compound	space group	case	measured	theory	cell volume per atom [A^3/atom]
vanadium tantalum niobium carbide VTaNbC$_3$	Imm2, #44	-	-	PET-OMat-S (machine-learned potential)	10.7
La2Zn4AlGa3	C222	-	-	PBEsol	19.0
Ta-Ni-Co compound Ta$_4$NiCo	I422, #97	-	-	SevenNet-l3i5 (machine-learned potential)	15.7
Ta-Cu-Ir-Al compound Ta$_2$Cu$_3$IrAl$_2$	P4mm, #99	-	-	r2SCAN	14.0
rubidium lithium cadmium selenide RbLiCdSe$_2$	I$\bar{4}$m2, #119	-	-	LDA	24.7
calcium thallium aluminum sulfide CaTlAlS$_4$	Cmcm, #63	-	-	r2SCAN	24.6
chalcopyrite zinc silicon nitride	-	ε$_{biax}$ = +2.4% in the (001) plane	-	PBEsol	10.4
Se$_2$Cl	C2/m, #12	-	-	r²SCAN+D3(BJ)	25.7
tungsten molybdenum silicide W$_2$MoSi$_6$	Fmmm, #69	-	-	r2SCAN	13.4
zirconium aluminum carbide ZrAlC$_2$	P4/mmm, #123	-	-	LDA	11.3
Cu$_6$SeS$_3$	R3, #146	-	-	vdW-DF3-opt2	15.3
Zn$_5$SSe$_4$	R3m, #160	ε$_{biax}$ = -2.4% in the (11$\bar{2}$0) plane	-	Stillinger-Weber (force field)	21.6
CaGa2Se4	I422	-	CaGa2Se4 (Fddd): volume = 25.00 Å³/atom (diffraction)	PET-OMAD-S (machine-learned potential)	24.2
Zn-Hg-Sn compound Zn$_3$HgSn$_8$	Pm$\bar{3}$m, #221	-	-	PBEsol	25.3
Mg-Rh-Pt-Al compound MgRhPtAl	F$\bar{4}$3m, #216	-	-	rVV10	14.8
SrZn2F6	C2/m	-	-	r²SCAN+D4	14.5
Y-Ni-Ag-Zn compound YNiAgZn	R3m, #160	-	-	HSE06	18.5
rubidium palladium mercury chloride Rb$_2$PdHg$_2$Cl$_8$	C2/m, #12	-	volume = 27.85 Å³/atom (diffraction)	r2SCAN	28.4
Sc-Cu compound ScCu$_2$	P6/mmm, #191	-	-	r2SCAN	15.4
CuNa$_5$SbAs	R3m, #160	-	-	HSE06	24.8
strontium calcium magnesium phosphide SrCaMgP$_2$	Cmc2$_1$, #36	-	-	PBEsol	24.2
Pt$_2$K$_4$S$_2$TeSe	Cm, #8	-	-	PET-OMAD-S (machine-learned potential)	26.4
Mg3Rh2Cu	Cmmm	-	-	r²SCAN+rVV10	14.6
Zr-Pd-Au compound ZrPd$_3$Au$_2$	Cmmm, #65	ε$_{biax}$ = -1% in the (001) plane	-	OFR2	16.1